Calculated properties

In experiments on Ga2AlN3 (alloy, P63mc), the band gap is 4.09 eV (film, photoluminescence peak). Calculations on Ga2AlN3 in P-3m1 with HSE06 yield a calculated lowest direct bandgap of 4.063 eV.
Calculations on ordered In0.5Sc0.5N in P-4m2 (in the InGaN2 lattice) with LDA yield a calculated lowest direct bandgap of 2.440 eV.
Calculations on zinc-blende BeS in F-43m with HSE06 yield a calculated lowest direct bandgap of 6.832 eV.
In experiments on unstrained CdSe (sphalerite, F-43m), the band gap is 1.7 eV (300 K, direct). With LDA, we obtain for zincblende cadmium selenide ([001] axis strained uniaxially by -2.4%) a calculated lowest direct bandgap of 0.490 eV.
Calculations on ordered Si0.5Ge0.5 in P-6m2 with WC yield a calculated lowest direct bandgap of 0.454 eV.
Experimentally, unstrained GaAs (sphalerite, F-43m) has a band gap of 1.43 eV (at Γ). With GW (G0W0@PBEsol), we obtain for gallium(III) arsenide (GaAs) ([110] axis strained uniaxially by -1.5%) a calculated lowest direct bandgap of 1.282 eV.
In experiments on unstrained PbTe (rocksalt, Fm-3m), the smallest direct gap is 0.32 eV (300 K). With PBEsol0, we obtain for rock-salt PbTe in Fm-3m (+1.5% biaxial strain in the (001) plane, other dimensions held) a calculated lowest direct bandgap of 1.588 eV.
In the lab, unstrained AlP (cubic, F-43m) shows a smallest direct gap of 3.6 eV (4.2 K, at Γ point). Calculations on zincblende aluminium phosphide (+2.4% equibiaxial strain in (001), other strain components zero) with HSE06@PBE yield a calculated lowest direct bandgap of 3.648 eV.
As measured, unstrained SiO2 (P42/mnm) has an optical gap of 8.75 eV (single crystal, 290 K, optical absorption threshold). With RPBE+D3, we obtain for stishovite (silicon dioxide) in P42/mnm (uniaxial [100] strain of +2%, laterally clamped) a calculated lowest direct bandgap of 4.919 eV.
With PBEsol, we obtain for InBN2 in P-4m2 (-3% equibiaxial strain in (001), other strain components zero) a calculated lowest direct bandgap of 0.847 eV.
Experimentally, unstrained GaP (F-43m) has a smallest direct gap of 2.77 eV (E0 transition). With PBEsol, we obtain for zinc-blende GaP in F-43m (on the lattice of AlP) a calculated lowest direct bandgap of 1.654 eV.
With GFN1-xTB (tight binding), we obtain for wurtzite germanium carbide (biaxially strained by -1% in the (0001) plane) a calculated lowest direct bandgap of 3.076 eV.
Calculations on AlB2N3 in I-4m2 (biaxially strained by -1.6% in the (001) plane) with PBE0@PBE yield a calculated lowest direct bandgap of 5.812 eV.
In experiments on unstrained AlN (2H, P63mc), the band gap is 6.2 eV (direct). With PBE+D3(BJ), we obtain for wurtzite AlN in P63mc (+1% biaxial strain in the (0001) plane) a calculated lowest direct bandgap of 4.027 eV.
Calculations on BPSe4 in I-4 with HSE06@PBE yield a calculated lowest direct bandgap of 2.376 eV.
Calculations on HgF2 in Fm-3m (-2.4% uniaxial strain along [111]) with HSE06@PBE yield a calculated lowest direct bandgap of 2.845 eV.
In experiments on unstrained PtS (P42/mmc), the optical gap is 0.8 eV (300 K, direct). With HSE06, we obtain for cooperite (platinum monosulfide) ([001] axis strained uniaxially by -1.5%) a calculated lowest direct bandgap of 1.905 eV.
Calculations on thallium(I) hexafluorosilicate (Tl2SiF6) in Fm-3m with PBEsol yield a calculated lowest direct bandgap of 4.771 eV.
When unstrained GeO2 (rutile, P42/mnm) is measured, the band gap is 4.68 eV (10 K, optical absorption). Calculations on rutile germania (+1% equibiaxial strain in (001), other strain components zero) with PBE0 yield a calculated lowest direct bandgap of 4.106 eV.
As measured, MgO (Fm-3m) has a band gap of 7.5 eV (rocksalt, direct). Calculations on magnesia (MgO) with vdW-DF yield a calculated lowest direct bandgap of 4.393 eV.
When CdTe (P63mc) is measured, the band gap is 1.47 eV (film, UV-Vis absorption). Calculations on hexagonal cadmium telluride in P63mc with SCAN yield a calculated lowest direct bandgap of 1.048 eV.
Calculations on cubic perovskite CsHgF3 (at a pressure of 10 GPa) with WC yield a calculated lowest direct bandgap of 3.558 eV.
With HSE06, we obtain for cadmium metaarsenate (CdAs2O6) in P-31m (at a pressure of 3 GPa) a calculated lowest direct bandgap of 4.370 eV.
In the lab, SnS2 (P-3m1) shows a smallest direct gap of 2.88 eV (CdI2 type (C6), direct transition, optical absorption). With HSEsol, we obtain for 2H-tin(IV) sulfide in P-3m1 a calculated lowest direct bandgap of 2.574 eV.
With HSE06, we obtain for tetragonal PbTiO3 in P4mm (at 10 GPa) a calculated lowest direct bandgap of 2.817 eV.
With HSE06@PBE, we obtain for lithium carbodiimide (Li2CN2) in I4/mmm ([100], [001] shear strain component = +3.6%) a calculated lowest direct bandgap of 4.846 eV.
With HSE06@PBE, we obtain for brucite-type H2CdO2 a calculated lowest direct bandgap of 3.683 eV.
When BP (F-43m) is measured, the smallest direct gap is 4.25 eV (film, photo- and electroreflectance). With HSE06, we obtain for zincblende boron phosphide in F-43m (at a pressure of 6 GPa) a calculated lowest direct bandgap of 4.444 eV.
Experiment gives CaMg2N2 (P-3m1) a band gap of 3.2 eV (trigonal P-3m1, powder, 300 K, diffuse reflectance). Calculations on CaMg2N2 in P-3m1 with HSE06 yield a calculated lowest direct bandgap of 3.278 eV.
With PBE, we obtain for beryllium tungstate (BeWO4) in F-43m a calculated lowest direct bandgap of 4.764 eV.
As measured, LiZnN (F-43m) has a band gap of 1.98 eV (photoacoustic spectroscopy). Calculations on lithium zinc nitride (LiZnN) in F-43m with LDA yield a calculated lowest direct bandgap of 0.973 eV.
With GW (G0W0@PBE), we obtain for HfPtSi in F-43m (biaxially strained by +1.2% in the (001) plane) a calculated lowest direct bandgap of 2.535 eV.